compound, symmetry, method, remark, result, experiment
Zr3Fe8Cd, R3m, DFT-r2SCAN, -, maximum atomic magnetic moment μ_max 2.55 μ_B; μ_0M_s 1.02 T; abs((N_↑ − N_↓)/(N_↑ + N_↓)) at EF 35 %; energy by which FM order is favored over the best competing order 14 meV per magnetic atom, -
VH, Cccm, DFT-r2SCAN, -, maximum atomic magnetic moment μ_max 1.12 μ_B; μ_0M_s 0.00 T; abs((N_↑ − N_↓)/(N_↑ + N_↓)) at EF 0.0 %; energy by which FM order is favored over the best competing order -76 meV per magnetic atom, -
CrSeBr, Pmmn, r²SCAN+rVV10, the magnetic order is undecided, maximum atomic magnetic moment μ_max 2.91 μ_B; μ_0M_s 0.49 T; energy by which FM order is favored over the best competing order 0.0 meV per magnetic atom, -
FeRhIr4, C2/m, DFT-r2SCAN, -, maximum atomic magnetic moment μ_max 3.16 μ_B; μ_0M_s 0.00 T; abs((N_↑ − N_↓)/(N_↑ + N_↓)) at EF 0.0 %; energy by which FM order is favored over the best competing order -46 meV per magnetic atom, -
MnWO4, P2/c, DFT-r2SCAN, -, maximum atomic magnetic moment μ_max 4.08 μ_B; μ_0M_s 0.00 T; energy by which FM order is favored over the best competing order -22 meV per magnetic atom, "ordered moment = 4.6 μB (for Mn, at a low temperature, by neutron powder diffraction, on a polycrystal)"
Pa5Sb4, P63/mcm, r²SCAN+rVV10, the magnetic order is undecided, maximum atomic magnetic moment μ_max 0.31 μ_B; μ_0M_s 0.00 T; abs((N_↑ − N_↓)/(N_↑ + N_↓)) at EF 0.0 %; energy by which FM order is favored over the best competing order 0.0 meV per magnetic atom, -
BaRuC, P42/mmc, r²SCAN+rVV10, the magnetic order is undecided, maximum atomic magnetic moment μ_max 0.15 μ_B; μ_0M_s 0.05 T; abs((N_↑ − N_↓)/(N_↑ + N_↓)) at EF 16 %; energy by which FM order is favored over the best competing order 3.5 meV per magnetic atom, -
ScCrB4, Cmmm, DFT-PBE, -, maximum atomic magnetic moment μ_max 0.80 μ_B; μ_0M_s 0.00 T; abs((N_↑ − N_↓)/(N_↑ + N_↓)) at EF 0.0 %; energy by which FM order is favored over the best competing order -36 meV per magnetic atom, -